{"compound": "Na2ZnSiO4 (sodium zinc orthosilicate)", "space_group": "Pc", "method": "a calculation of effective masses (r2SCAN on HSE06's structure, without spin-orbit coupling)", "electron effective mass for density of states calculations [m_0]": 0.44, "hole density-of-states effective mass [m_0]": 10.32, "avg. m_h* [m_0]": 5.52, "smallest splitting between the lowest and next conduction bands near the conduction band minimum [eV]": 3.15, "electron effective mass in the lightest direction [m_0]": 0.43, "maximum directional electron effective mass [m_0]": 0.45}
{"compound": "perite BiClO2Pb", "method": "r2SCAN+rVV10", "electron effective mass for density of states calculations [m_0]": 0.34, "hole density-of-states effective mass [m_0]": 7.19, "smallest splitting between the lowest and next conduction bands near the conduction band minimum [eV]": 0.78, "electron effective mass in the lightest direction [m_0]": 0.28, "maximum directional electron effective mass [m_0]": 0.56, "energy of the lowest opposite-spin conduction state above the conduction band minimum [eV]": 0.00}
{"compound": "Li3PaS4", "space_group": "P2/c", "method": "r2SCAN+rVV10", "electron effective mass for density of states calculations [m_0]": 18.10, "hole density-of-states effective mass [m_0]": 3.53, "smallest splitting between the lowest and next conduction bands near the conduction band minimum [eV]": 0.00, "electron effective mass in the lightest direction [m_0]": 10.54, "energy of the lowest opposite-spin conduction state above the conduction band minimum [eV]": 0.00, "CB to CB+1 separation ΔE at the CBM k-point [eV]": 0.09}
{"compound": "wurtzite-stannite Cu2MgS4Si", "method": "a calculation of effective masses (r2SCAN on HSE06+D3's structure, without spin-orbit coupling)", "electron effective mass for density of states calculations [m_0]": 0.70, "hole density-of-states effective mass [m_0]": 1.58, "avg. m_h* [m_0]": 1.30, "smallest splitting between the lowest and next conduction bands near the conduction band minimum [eV]": 0.15, "electron effective mass in the lightest direction [m_0]": 0.41, "maximum directional electron effective mass [m_0]": 1.09}
{"compound": "Sc3GaO6", "space_group": "Ia-3", "method": "r2SCAN+rVV10", "electron effective mass for density of states calculations [m_0]": 0.48, "hole density-of-states effective mass [m_0]": 18.96, "smallest splitting between the lowest and next conduction bands near the conduction band minimum [eV]": 1.17, "electron effective mass in the lightest direction [m_0]": 0.49, "maximum directional electron effective mass [m_0]": 0.49, "energy of the lowest opposite-spin conduction state above the conduction band minimum [eV]": 0.00}
{"compound": "Cd2S3Zn", "space_group": "Imm2", "method": "r2SCAN+rVV10, without spin-orbit coupling, at 300 K", "electron effective mass for density of states calculations [m_0]": 0.17, "hole density-of-states effective mass [m_0]": 1.17}
{"compound": "CoHo3O6", "space_group": "Cmc21", "method": "r2SCAN+rVV10", "electron effective mass for density of states calculations [m_0]": 18.83, "hole density-of-states effective mass [m_0]": 15.36, "smallest splitting between the lowest and next conduction bands near the conduction band minimum [eV]": 0.00, "electron effective mass in the lightest direction [m_0]": 42.73, "energy of the lowest opposite-spin conduction state above the conduction band minimum [eV]": 3.01, "CB to CB+1 separation ΔE at the CBM k-point [eV]": 0.16}
{"compound": "GaInSe3", "space_group": "P61", "method": "r2SCAN+rVV10", "electron effective mass for density of states calculations [m_0]": 0.17, "hole density-of-states effective mass [m_0]": 4.56, "smallest splitting between the lowest and next conduction bands near the conduction band minimum [eV]": 0.32, "electron effective mass in the lightest direction [m_0]": 0.17, "maximum directional electron effective mass [m_0]": 0.19, "energy of the lowest opposite-spin conduction state above the conduction band minimum [eV]": 0.00}
{"compound": "Dy2S2Te", "space_group": "Immm", "method": "r2SCAN, without spin-orbit coupling, at 300 K", "electron effective mass for density of states calculations [m_0]": 0.59, "hole density-of-states effective mass [m_0]": 0.80}
{"compound": "Cd2SnO4", "space_group": "Pbam", "method": "r2SCAN+rVV10", "electron effective mass for density of states calculations [m_0]": 0.18, "hole density-of-states effective mass [m_0]": 7.17, "smallest splitting between the lowest and next conduction bands near the conduction band minimum [eV]": 2.96, "electron effective mass in the lightest direction [m_0]": 0.18, "maximum directional electron effective mass [m_0]": 0.20, "energy of the lowest opposite-spin conduction state above the conduction band minimum [eV]": 0.00, "measured": "Cd2SnO4 (Fd-3m): electron mass 0.22 m_e (film, method of four coefficients)"}
{"compound": "BeO3Zn2", "space_group": "Imm2", "method": "r2SCAN", "electron effective mass for density of states calculations [m_0]": 0.31, "hole density-of-states effective mass [m_0]": 2.30, "electron effective mass in the lightest direction [m_0]": 0.32, "maximum directional electron effective mass [m_0]": 0.32, "energy of the lowest opposite-spin conduction state above the conduction band minimum [eV]": 0.00, "minimum energy spacing between the highest and second-highest valence bands near the band edge [eV]": 0.11}